Simulation summary

compound	symmetry	system	theory	remark	result	measured
Hf-Ti compound HfTi<sub>2</sub>	P6/mmm, #191	(11-22) surface	r²SCAN	-	surface energy σ 2.06 J m-2	-
Ba-Gd-Pt compound BaGd<sub>3</sub>Pt<sub>4</sub>	Pmmn, #59	interstitial H atom	r²SCAN	-	interstitial hydrogen binding energy 0.25 eV; volume change on inserting one H atom 13.1 Å3; total magnetic moment of the cell with one extra H atom relative to the pristine cell -58.94 Bohr magnetons	-
Li<sub>2</sub>GeF<sub>6</sub> (lithium hexafluorogermanate)	P-31m, #162	-	r2SCAN+rVV10	-	highest hole effective mass in any crystal direction 22.86 m_0; vertical energy spacing from the valence band edge to the next band below 0.18 eV; smallest vertical gap to the next band up among states near the conduction band edge 5.00 eV; minimum splitting between the top two valence bands near the VBM 0.00 eV	-
CoNiGa2	Fm-3m	-	r²SCAN	-	crystallographic density D<sub>x</sub> 8.94 g/cm3; ΔE vs. competing phases 33 meV per atom; atomization energy per atom 4.05 eV/atom; total DOS at the Fermi energy 0.23 per eV per atom	-
ZnTe:P ([P] = 10^19.8 cm⁻³, growth temperature 1000 °C, anion share 0.18)	-	-	our DFT code (r2SCAN)	-	log10 of the p-type carrier density in 1/cm³ 19.80; log10 of the compensating charge concentration in cm⁻³ 15.38; log₁₀ of the solubility C<sub>sol</sub> in cm⁻³ 20.47; μ − μ<sub>sat</sub> -0.391 eV	-
LaTe3	Cmcm	-	vdW-DF3-opt2	-	magnetic moment 0.00 Bohr magnetons per atom	-
−1.9%-strained Si(111) with a mixed 2:1 H/I termination	-	-	HSE06	-	ionization potential 5.21 eV; electron affinity χ<sub>s</sub> 4.29 eV	-
crystal of GaAs with zinc doping of 10^16.4 per cm³, thermally annealed at 400 °C following 600 °C growth at anion share 0.38 under hydrogen at 10^−1 bar	-	-	VASP (PBEsol)	an upper limit	log10 of the compensating charge concentration in cm⁻³ 12	-
Ba<sub>2</sub>CuO<sub>2</sub>Br	R-3m, #166	-	r²SCAN	-	formation energy per atom -2.27 eV/atom	-
rubidium praseodymium selenide (RbPrSe<sub>2</sub>)	R-3m, #166	-	GGA-PBEsol	-	Hubbard-I promotion energy of an f electron into empty conduction states 4.7 eV	-
scandium tantalum carbide (ScTaC<sub>2</sub>)	R-3m, #166	-	r²SCAN	-	bulk elastic modulus 244 GPa	-
GaP on GaAs (ε = −1%) with cation-first stacking	-	-	VASP (LAK)	positive if it keeps its carrier in the second material	valence band offset 0.414 eV; conduction band edge discontinuity at the interface -0.104 eV	-
Nb5NiSn3	P63/mcm	-	r²SCAN	-	crystallographic density D<sub>x</sub> 8.90 g/cm3; ΔE vs. competing phases 35 meV per atom; atomization energy per atom 5.38 eV/atom; total DOS at the Fermi energy 0.47 per eV per atom	-
Pt3Sn/Re(0001) at +1.5% strain, 180 °C	-	-	RPBE adsorption energies and vibrations in a desorption rate by detailed balance	-	desorption temp. 217 K	-
Cs3AlO3	C2/m	-	r²SCAN	-	magnetic moment 0.00 Bohr magnetons per atom	-
Ir-Zn compound Ir<sub>3</sub>Zn	Imm2, #44	-	r²SCAN	-	formation energy per atom -0.12 eV/atom	-
lutetium ruthenium phosphide (LuRu<sub>2</sub>P<sub>2</sub>)	I4/mmm, #139	(001) surface	RPBE	on (001), nearest to P	DFT-RPBE energy of side-by-side N<sub>2</sub> dissociation products 0.23 eV	-
anti-NiAs-type rhodium monoboride	-	(10-11) surface	r²SCAN	-	electron work function 5.24 eV	-
CaNdNi2	R3m	-	a learned potential, on slabs that it relaxed and DFT didn't	-	weighted surface energy ⟨γ⟩ from the Wulff construction (slabs optimised with an ML potential, not with DFT) 0.79 J m-2; Wulff area fraction of the main facet family from slabs relaxed with a machine-learning potential but not with DFT 48 %; equilibrium crystal shape (ECS) flatness (slabs relaxed by ML potential, not DFT) 2.33; Wulff shape elongation (MLIP-relaxed slabs, no DFT relaxation) 1; sphericity Ψ of the Wulff construction from slabs optimized with a machine-learned interatomic potential and not with DFT 0.84	-
TlLaOF2	P4/nmm	-	vdW-DF-cx	-	crystallographic density D<sub>x</sub> 7.17 g/cm3; ΔE vs. competing phases 21 meV per atom	-
Cs<sub>2</sub>KInF<sub>6</sub> host containing Cr³⁺ dopant ions and held at 7 GPa	-	-	our DFT code and PySCF (periodic CASCI)	-	position of the ²E level 1.954 eV; energy difference between the ⁴T_2 absorption and emission maxima 0.448 eV; energy of the emitted photon 1.453 eV	-
thorium copper germanide (ThCuGe)	P6<sub>3</sub>/mmc, #194	(10-12) surface	PET-MAD, on a structure that it relaxed and DFT didn't	-	hydrogen adatom adsorption energy E<sub>ad</sub> predicted by an ML potential on its own relaxed structure -1.21 eV; MLIP adsorption energy of CH<sub>3</sub> (MLIP-relaxed structure) -0.76 eV	-
YScGe2	Pmmn	(001) surface	r²SCAN	-	electron work function 2.52 eV	-
D019 Fe<sub>3</sub>Sn	P6<sub>3</sub>/mmc, #194	-	r²SCAN	-	volume 14.2 A^3/atom	volume 13.98 Å³/atom (diffraction)
Ce<sub>7</sub>N<sub>8</sub>Te<sub>2</sub>	C2/m, #12	(001) surface	r2SCAN+rVV10	-	valence band maximum below the vacuum level 3.01 eV	-
V-Rh compound VRh	Cmmm, #65	(110) surface	r2SCAN+rVV10	-	surface energy σ 2.81 J m-2	-
ZrNF (zirconium nitride fluoride)	R-3m, #166	-	vdW-DF3-opt2	-	magnetic moment 0.00 Bohr magnetons per atom	-
Ca2NBr	R-3m	ion: Ca, by: vacancy	the learned potential PET-MAD (on structures that it relaxed and DFT didn't)	-	MLIP energy barrier for calcium migration via the vacancy mechanism 0.94 eV; activation energy for calcium migration in all three dimensions by the vacancy mechanism, from a machine-learned interatomic potential 4.09 eV	-
ThRuIn	Pnma	(210) surface	PET-MAD, on structures that it relaxed and DFT didn't	on (210), nearest to Ru and Th	CH<sub>4</sub> dissociation final-state energy E<sub>FS</sub> (adjacent fragments, ML potential energies and geometries) -0.23 eV	-
Cl–Si(O)–Si–Cl dimers	-	-	GGA-PBE	-	ΔE(strain + steric) 1.06 eV per dimer; ionisation potential 5.71 eV	-
SiC: 4H-SiC with 1 C, 1 N and 1 O added, and 2 Si removed, structure 9a68c6	-	-	our DFT code (PBEsol)	-	energy relative to the starting structure -14.22 eV	-
W2Se2IBr	P-4m2	-	r2SCAN with spin-orbit coupling	-	α<sub>R</sub> (CBM, r2SCAN) 0.04 eV Å; valley splitting at the valence band maximum (r2SCAN) 0.000 meV	-